crystal	symmetry	functional	volume [Å³ per atom]	measured
CsVO2(SeO3)	P21	DFT (r2SCAN)	19	-
cubic RbMgSbCl6	#216	r2SCAN+rVV10	30	-
MgCd	Pmma	DFT (r2SCAN)	21	volume 21.31 Å³/atom (diffraction)
Sr3Sn2GeTe6	Pm	rev-vdW-DF2	35	-
Tl2HgS2	Pbca	DFT (r2SCAN)	31	-
inverse perovskite La3InN	-	DFT (r2SCAN)	27	volume 26.96 Å³/atom (diffraction)
CdGe5Te6	Cm	r2SCAN+rVV10	27	-
orthorhombic Li2PbO2	#43	hybrid DFT (HSE06)	13	-
monoclinic Rb2HfSe3	#15	r2SCAN+rVV10	34	-
LiNbO3-type LiOsO3	#161	DFT-PBEsol	10	-
cubic FrMgF3	#221	hybrid DFT (HSE06)	16	-
orthorhombic KAsH2	#44	DFT (r2SCAN)	22	-
hexagonal Mn2Os7C	#187	DFT (r2SCAN)	13	-
Ca3PCl3 perovskite	-	r2SCAN+rVV10	26	volume 26.22 Å³/atom (diffraction)
RbIrSn2	Cmcm	DFT (r2SCAN)	29	-
monoclinic Ti3Sn4Ge2F24	#5	rev-vdW-DF2	15	-